DFT results

Within HSE06 hybrid DFT, AuCuSb4 (space group Fdd2) is found to have a volume of 24.6 Å³ per atom.
SnPtCa2 (space group P4/mmm) was studied in DFT (PBEsol), where its volume equals 23.7 Å³ per atom.
CaB2C2 (space group I4/mcm) was studied in PBEsol+D3, where its volume equals 10.2 Å³ per atom.
PtSn2S3Se3 (space group P3m1) (at 2 GPa) was studied in PET-OMAD-S+D3(BJ) (machine-learned potential) (remark: doubtful: it relaxed to a cell whose proportions differ from the given one's by over 8%), where its volume equals 19.7 Å³ per atom.
Al4PAs3 (space group Amm2) was studied in r2SCAN meta-GGA, where its volume equals 22.2 Å³ per atom.
In4NPAs2 (space group P3m1) (-1.5% biaxial strain in the (10-10) plane) was studied in SevenNet-0 (machine-learned potential), where its volume equals 24.7 Å³ per atom.
Cr2NbC2 (space group R-3m) was studied in HSE06 hybrid DFT, where its volume equals 10.2 Å³ per atom.
Within DFT-LDA, Rb3TeH (space group Pm-3m) is found to have a volume of 32.0 Å³ per atom.
Within HSE06 hybrid DFT, VLaNaO4 (space group P4/nmm) (-1.5% uniaxial strain along [001]) (remark: not the ground state) is found to have a volume of 12.7 Å³ per atom.
Within r2SCAN meta-GGA, Ag2Mg2Ba (space group I4/mmm) is found to have a volume of 26.6 Å³ per atom.
Cd4MgS5 (space group Imm2) was studied in PET-OMat-S (machine-learned potential), where its volume equals 25.5 Å³ per atom.
NiPtIr2 (space group I-4m2) (-0.75% biaxial strain in the (001) plane) was studied in PET-OMat-S (machine-learned potential), where its volume equals 13.8 Å³ per atom.
Within DFT (PBEsol), Ag4TeSe5 (space group I4/m) is found to have a volume of 20.9 Å³ per atom.
Mg3Hg2S2Te3 (space group R3m) was studied in DFT (PBEsol), where its volume equals 29.5 Å³ per atom.
Within DFT (PBEsol), copper gallium disulfide (space group R-3m) is found to have a volume of 19.0 Å³ per atom. When CuGaS2 (I-42d) is measured, the volume is 18.72 Å³/atom (diffraction).
delta-SnAu (space group P63/mmc) was studied in r2SCAN meta-GGA, where its volume equals 23.0 Å³ per atom. Measurements on SnAu (P63/mmc) find a volume of 22.35 Å³/atom (diffraction).
Within BEEF-vdW, TaHf2Se4Te2 (space group P3m1) is found to have a volume of 27.8 Å³ per atom.
Within optB88-vdW, Ir2SeSF2 (space group Pm) is found to have a volume of 16.6 Å³ per atom.
Within rigid-ion Morse (force field), rutile germania (space group P42/mnm) is found to have a volume of 9.4 Å³ per atom. Experimentally, it has a volume of 9.26 Å³/atom (diffraction).
Within HSE06 hybrid DFT, alpha-BFO (-3% biaxial strain in the (0001) plane) is found to have a volume of 12.0 Å³ per atom. In the lab, unstrained BiFeO3 (R3c) shows a volume of 12.40 Å³/atom (10 K, diffraction).
HgSnSe (space group Cmme) (-2% biaxial strain in the (001) plane) was studied in rVV10, where its volume equals 27.6 Å³ per atom.
D022-Mn3Ga (space group I4/mmm) (-2% uniaxial strain along [001]) was studied in r2SCAN meta-GGA, where its volume equals 13.2 Å³ per atom.
cesium hexabromotungstate(V) (space group R-3m) was studied in DFT-LDA, where its volume equals 28.9 Å³ per atom.
Within optB88-vdW, CsKAuP (space group P21/m) is found to have a volume of 31.4 Å³ per atom.
Within r2SCAN meta-GGA, Zn2Sr (space group I41/amd) is found to have a volume of 25.3 Å³ per atom. In experiments on Zn2Sr (Imma), the volume is 24.28 Å³/atom (diffraction).
SnAg3 (space group P63/mmc) was studied in r2SCAN meta-GGA, where its volume equals 18.8 Å³ per atom. In experiments on SnAg3 (Pmmn), the volume is 18.49 Å³/atom (diffraction).
Within SevenNet-0 (machine-learned potential), GaB2P3 (space group P3m1) (at 16 GPa) is found to have a volume of 12.7 Å³ per atom.
Al2TiSi (space group I4/mmm) was studied in DFT (PBEsol), where its volume equals 14.7 Å³ per atom.
AlGa3PAs3 (space group Amm2) (-0.75% biaxial strain in the (001) plane) was studied in r2SCAN meta-GGA, where its volume equals 22.0 Å³ per atom.
Within SG4, Cd2Si2PAs3 (space group C2) is found to have a volume of 22.8 Å³ per atom.
Cd2Pt (space group Fm-3m) was studied in r2SCAN-L, where its volume equals 22.3 Å³ per atom.
Within r2SCAN meta-GGA, Y8Si5C (space group I-4) is found to have a volume of 23.3 Å³ per atom.